{"formula": "Ti3Co4Al", "sg": "P4/mmm", "xc": "MACE-MPA-0 (machine-learned potential)", "formation enthalpy [eV per atom]": -0.50}
{"formula": "iron cadmium silicide (Fe₂CdSi)", "sg": "P4/mmm", "xc": "RPA@PBEsol", "remark": "doubtful: it includes the strain energy of another functional's geometry", "formation enthalpy [eV per atom]": 0.06}
{"formula": "CO₂-III", "xc": "r²SCAN+D3(BJ)", "formation enthalpy [eV per atom]": -1.40}
{"formula": "ZnAlSbSe", "sg": "R3m", "xc": "r²SCAN+SOC", "formation enthalpy [eV per atom]": -0.53}
{"formula": "ScSb₃Se₆", "sg": "R3̄m", "case": "R3m order with 0% unlike pairs", "xc": "r²SCAN+rVV10", "formation enthalpy [eV per atom]": -0.68}
{"formula": "PdAuSn intermetallic", "sg": "R3m", "xc": "MS-PBEl", "remark": "doubtful: it includes the strain energy of another functional's geometry", "formation enthalpy [eV per atom]": -0.25}
{"formula": "TiSi3C4", "sg": "Amm2", "xc": "DFT-PBEsol", "formation enthalpy [eV per atom]": -0.13}
{"formula": "BaSrY2O5", "sg": "P-1", "case": "P-1 order with 100% unlike pairs", "xc": "SevenNet-l3i5+D3(BJ) (machine-learned potential)", "formation enthalpy [eV per atom]": -3.19}
{"formula": "Sc3Au2Hg", "sg": "P4/mmm", "xc": "DFT-r2SCAN", "formation enthalpy [eV per atom]": -0.76}
{"formula": "Lu₂Si₂O₇", "sg": "Fd3̄m", "xc": "revTPSS", "remark": "doubtful: it includes the strain energy of another functional's geometry", "formation enthalpy [eV per atom]": -3.22}
{"formula": "Ta₅Hf₃ intermetallic", "sg": "P4/mmm", "xc": "PET-OMAD-S (machine-learned potential)", "formation enthalpy [eV per atom]": 0.11}
{"formula": "zirconium tungsten telluride (Zr₂WTe₆)", "sg": "C2/m", "xc": "DFT-HSE06", "remark": "doubtful: it includes the strain energy of another functional's geometry", "formation enthalpy [eV per atom]": -0.60}
{"formula": "thallium telluride (Tl₂Te₅)", "sg": "C2/c", "xc": "rVV10", "formation enthalpy [eV per atom]": -0.03}
{"formula": "Ba3Mg2Cu2Sb4", "sg": "P-3m1", "xc": "SevenNet-l3i5+D3(BJ) (machine-learned potential)", "formation enthalpy [eV per atom]": -0.71}
{"formula": "Rh5CuGa4", "sg": "P4/mmm", "xc": "DFT-PBEsol", "formation enthalpy [eV per atom]": -0.60}
{"formula": "VMnAl₂ intermetallic", "sg": "P4/mmm", "xc": "DFT-PBEsol", "formation enthalpy [eV per atom]": -0.21}
{"formula": "Sc2CoAl", "sg": "P4/mmm", "xc": "DFT (LDA)", "formation enthalpy [eV per atom]": -0.46}
{"formula": "rubidium gold fluoride (RbAuF₆)", "sg": "R3̄", "xc": "WC", "remark": "doubtful: it includes the strain energy of another functional's geometry", "formation enthalpy [eV per atom]": -1.58}
{"formula": "ilmenite NiTiO₃", "xc": "DFT-HSE06", "formation enthalpy [eV per atom]": -2.58, "measured": "formation enthalpy -2.492 eV/atom (298 K, Kubaschewski's thermochemical tables)"}
{"formula": "LiSr2CuO4", "sg": "P4/mmm", "xc": "DFT-HSE06", "formation enthalpy [eV per atom]": -1.97}
{"formula": "potassium lanthanum ruthenium oxide (K₂LaRuO₆)", "sg": "Fm3̄m", "xc": "DFT-PBEsol", "formation enthalpy [eV per atom]": -1.82}
{"formula": "Y3IrCuNiAl3", "sg": "P-62m", "xc": "MS-B86bl", "remark": "doubtful: it includes the strain energy of another functional's geometry", "formation enthalpy [eV per atom]": -0.64}
{"formula": "La₈AsP₃Sb₄", "sg": "I4/mmm", "xc": "WC", "remark": "doubtful: it includes the strain energy of another functional's geometry", "formation enthalpy [eV per atom]": -1.33}
{"formula": "Pd₂Al₃ intermetallic", "sg": "P6₃/mmc", "xc": "rMS-RPBEl", "formation enthalpy [eV per atom]": -0.59}